ordered Ge₀.₅Sn₀.₅S₂, two-dimensional crystal; PBEsol; calculated E_gap 0.94 eV
ordered FeSe₀.₅Te₀.₅ [P4mm], ε_biax = -3.6% in the (001) plane; rev-vdW-DF2; calculated E_gap 0.00 eV
alpha-quartz GeO₂ [P3₂21]; HSE06; calculated E_gap 5.09 eV; vs experiment: band gap = 6.6 eV (hexagonal, quartz type)
HfMn [P-6m2]; revPBE (remark: not the ground state); calculated E_gap 0.00 eV
InN, +3% axial strain in the [0001] direction; HSE06; calculated E_gap 0.22 eV; vs experiment: unstrained InN (wurtzite, P63mc): band gap = 0.69 eV (0 K)
ordered Ge₀.₅Si₀.₅C [P3m1], P3m1 configuration, 38% heteroatomic pairs; GFN1-xTB (tight binding); calculated E_gap 2.80 eV
W₃NbS₈, two-dimensional crystal; r2SCAN; calculated E_gap 0.00 eV
Ga₄In₄SSe₇ [P3m1]; HSE06@PBE; calculated E_gap 1.11 eV
MoWSe₂Te₂ [P3m1]; PBEsol; calculated E_gap 0.59 eV
AgLuOS [I-4m2]; HSE06; calculated E_gap 0.68 eV
LiAu₄ [R-3m], -1.5% (0001) biaxial strain, out-of-plane dimension fixed; PBEsol; calculated E_gap 0.00 eV
Li4AgCl5 [I4/mmm]; r2SCANh; calculated E_gap 3.17 eV
hexagonal Li₃P; WC; calculated E_gap 0.71 eV
ordered Hf₀.₇₅Ti₀.₂₅N [R-3m], ε_biax = +2.4% in the (10-10) plane; PW91; calculated E_gap 0.00 eV
ScLaO₃ [P3m1]; r2SCAN; calculated E_gap 3.97 eV; vs experiment: ScLaO3 (Pnma): band gap = 6.0 eV (onset of optical conductivity)
GaCu₃ [Pm-3m]; r2SCAN; calculated E_gap 0.00 eV
LaOI [P4/nmm]; LDA; calculated E_gap 3.06 eV; vs experiment: band gap = 4.82 eV (powder, diffuse reflectance)
Ti₂SiC [P-6m2]; rev-vdW-DF2; calculated E_gap 0.00 eV
Al₄CuRh [P4/mmm]; vdW-DF-cx; calculated E_gap 0.00 eV
ScHfMg₂Ca₂Ge₄ [Amm2], +1.6% (001) biaxial strain, out-of-plane dimension fixed; PBEsol; calculated E_gap 0.00 eV
Zn₄MgS₃Se₂ [R3m]; HSE06; calculated E_gap 2.89 eV
Al₈AsP₃Sb₄ [R3m], at a pressure of 3 GPa; PBE0@PBE; calculated E_gap 1.59 eV
Ta₂PdS₄Se₂, two-dimensional crystal, biaxial strain ε_∥ = +2%; PBE; calculated E_gap 0.00 eV
Co6PtNi [P-6m2]; WC; calculated E_gap 0.00 eV